DFT results

Q: What does MACE-MPA-0 (machine-learned potential) give for Y3RuAl3Sn2 in P-62m?
A: The lowest optical phonon at the zone centre (negative if imaginary) is 96.46 cm⁻¹.

Q: What does PBEsol give for monoclinic Mg2Zn2SeS3 in C2?
A: The mean electronic relative permittivity is 5.237 and the long-wavelength refractive index (mean over directions) is 2.288.

Task: estimate the PBEsol result for rhombohedral HgBe2S2Se in R3m.
Answer: mean electron effective mass 0.11 m_e

Task: estimate the PET-OMAD-S (machine-learned potential) result for monoclinic Ca2N2Cl in C2/c (remark: without LO-TO splitting).
Answer: highest zone-center phonon frequency 1310 cm-1

Q: What does PET-MAD-S 1.6 (machine-learned potential) give for Li2B2STe2Se in C2?
A: The lowest optical phonon at the zone centre (negative if imaginary) is 85.31 cm⁻¹.

Q: What does PET-OMat-S (machine-learned potential) give for orthorhombic LaPdGa2Si in Imm2?
A: The bulk modulus is 91 GPa.

Task: estimate the GW (G0W0@HSE06) result for stannite Cu2CdSiTe4 in I-42m (+3% (110) biaxial strain).
Answer: calculated band gap 0.84 eV

Task: estimate the PBEsol result for tetragonal HfSc2Au in P4/mmm.
Answer: volume 20.5 Å³/atom

Q: What does PET-OMat-S (machine-learned potential) give for rhombohedral TaMo6 in R-3m?
A: The shear modulus (Hill average) is 104.2 GPa, the Young's modulus (Hill average) is 273.3 GPa, the elastic constant C11 is 374.4 GPa, the elastic constant C12 is 169.2 GPa, the elastic constant C13 is 183.0 GPa and the elastic constant C33 is 358.9 GPa.

Task: estimate the PBEsol result for tetragonal BaSrF4 in P4/mmm (superlattice period 1 + 1).
Answer: mean electronic relative permittivity 2.357, mean lattice thermal conductivity at 300 K 4.837 W/(m K), lattice thermal conductivity across the c axis at 300 K 5.124 W/(m K), lattice thermal conductivity along the c axis at 300 K 4.261 W/(m K), mean lattice thermal conductivity at 300 K with a single isotope of each element 4.844 W/(m K) and long-wavelength refractive index (mean over directions) 1.535

Measurements on AlCu (C2/m) find a volume of 14.03 Å³/atom (diffraction).
Task: estimate the TM result for hexagonal AlCu in P6/mmm.
Answer: volume 14.6 Å³/atom

Task: estimate the HSE06 result for tetragonal Zr8Fe3Ni in P422.
Answer: density of states within about 0.4 eV of the Fermi level 0.636 states/eV per atom, highest zone-centre vibration of the computed cell 276.9 cm⁻¹ and energy of mixing from Zr2Ni and Zr2Fe in the I4/mcm structure -3.991 meV/atom

Q: What does PBEsol give for ZnHfO3 in R-3?
A: The volume is 11.4 Å³/atom.

Task: estimate the PBEsol result for rhombohedral Ca2Rh3As in R-3m (+1% (0001) biaxial strain) (remark: without LO-TO splitting).
Answer: highest zone-center phonon frequency 268 cm-1

Task: estimate the HSE06 result for monoclinic FeB2O4 in C2/c (remark: not the ground state).
Answer: largest spin moment on one atom 3.609 μB

Q: What does PBEsol give for hexagonal PtAg5 in P-6m2?
A: The phonon-limited resistivity at 300 K is 2.7 μΩ cm.